At the DFT-PBEsol level, an antimony atom occupying a silicon lattice site (site 5 of 5) in SnGeSi14 (P-42m, #111) (1/28 substitution) shows a lattice constant a of 5.560 Å, a length of lattice vector c of 11.03 Å, a ⟨dNN⟩ (dopant site, 4-fold coordination) of 2.588 Å and a per-atom volume change ΔV/V0 of 1.370 %.
At the DFT-PBE level, a 2D sheet of Sn2ZrHfN4Cl4 (remark: doubtful) shows an electron affinity χ of 5.97 eV.
At the SevenNet-l3i5 (machine-learned potential) level, the indium gallium aluminum arsenide In2Ga2AlAs5 (Cm, #8) (remark: without LO-TO splitting) shows a highest phonon wavenumber at q = 0 (without LO–TO splitting) of 326 cm-1.
At the DFT-PBE level, the (110) surface of molybdenum chromium boride MoCrB2 (I4_1md, #109) (4.3 Å thin film) (remark: doubtful) shows an E_vac − EF of 4.85 eV.
At the PBEsol+D3(BJ) level, a neutral magnesium antisite on the tin site (site 1 of 2) in magnesium tin oxide MgSn2O3 (P2_1/m, #11) (supercell size: 24 atoms, reference: pure elements) (remark: doubtful: it includes the strain energy of another functional's geometry) shows a formation energy E_f of -1.80 eV.
At the r²SCAN+rVV10 level, a GePb3C3Sn(11-20) slab (P3m1, #156) (9.9 Å thin film) (remark: doubtful: it includes the strain energy of another functional's geometry) shows a surface formation energy of 1.02 J/m2.
According to DFT-PBE, the (11-20) surface of MgZrO3 (R3c) (10.7 Å film) has an ionisation energy of 6.56 eV.
According to HSE03, the lithium tantalum niobium oxide Li2TaNbO6 (R3, #146) (remark: doubtful: it includes the strain energy of another functional's geometry) has an alloy formation enthalpy from the R3c parent compounds LiTaO3 and LiNbO3 of 2.119 meV/atom.
According to DFT-PBEsol, a diamond-cubic Ge(001) slab (17.1 Å slab, dangling bonds saturated with H) has an ionisation energy of 4.42 eV.
According to PET-OMat-S+D3(BJ) (machine-learned potential), Zn6P3Br2Cl (P31m, #157) has a compression modulus of 35 GPa.
According to DFT-PBEsol, a neutral H interstitial in Ga4As3P (P-43m) (32-atom cell) has a largest displacement magnitude among host-lattice atoms of 0.480 Å.
At the DFT-PBEsol level, the titanium antimonide TiSb2 (I4/mcm, #140) (remark: doubtful) shows a DOS near EF (about ±0.2 eV) of 0.285 states/eV per atom.
At the DFT-PBE level, the (110) surface of Ir-Co compound IrCo3 (Cmc2_1, #36) (13.1 Å thin film) shows a DOS near EF (about ±0.2 eV) of 1.195 states/eV per atom, a spin polarization near the Fermi level of -41.98 % and a largest atomic spin magnetic moment of 1.926 μB.
According to DFT-PBEsol, Ti2N2O (Cmc21) has a mean atomic volume of 16.3 Å^3/atom.
At the HSE06@PBE level, a (001) surface slab of zinc fluoride ZnF2 (thickness: approx. 8 Å) shows an electron affinity χ of 3.56 eV.
At the DFT-PBEsol level, a bromine atom occupying a selenium lattice site in a sheet of TiSSe (Br doping level: 25%) (remark: doubtful) shows an E_vac − EF of 4.99 eV.
According to DFT-r2SCAN, Cu substituting for Ag (next to 12 Ag) in LiAg7 (Fm-3m) (1 in 28) has a substitutional energy of 0.33 eV.
According to DFT-PBE, an AlBNP(11-20) slab (P3m1, #156) (9.5 Å thin film) has an ionisation energy of 5.05 eV.
According to DFT-PBE, a neutral manganese vacancy in L12 Ni3Mn (32-atom supercell, Mn-rich conditions) has a formation energy E_f of 2.22 eV.
According to DFT-PBEsol, the (110) surface of magnesium zinc oxide MgZn2O3 (Cmc2_1, #36) (9.7 Å thin film) (remark: doubtful: it includes the strain energy of another functional's geometry) has a surface formation energy of 1.15 J/m2.
According to DFT (LDA), a neutral bismuth antisite on the antimony site in a sheet of BiSbTe3 (simulation box of 20 atoms) has an electron affinity χ of 4.73 eV.
At the PBEsol+D3(BJ) level, the gallium sulfide GaS (R-3m, #166) shows a mean atomic volume of 20.7 Å^3/atom. Experimentally, GaS (P63/mmc) has a volume of 21.57 Å³/atom (diffraction).
At the DFT (LDA) level, the (010) surface of GaAl2P3 (Imm2) (11.6 Å film) (remark: doubtful: it includes the strain energy of another functional's geometry) shows a surface formation energy of 1.16 J/m2.
At the rev-vdW-DF2 level, Sn2GeZnO4 (Pm, #6) (remark: doubtful: it includes the strain energy of another functional's geometry) shows an alloy formation enthalpy from the Pmm2 parent compounds Sn3ZnO4 and Ge3ZnO4 of 5.220 meV/atom.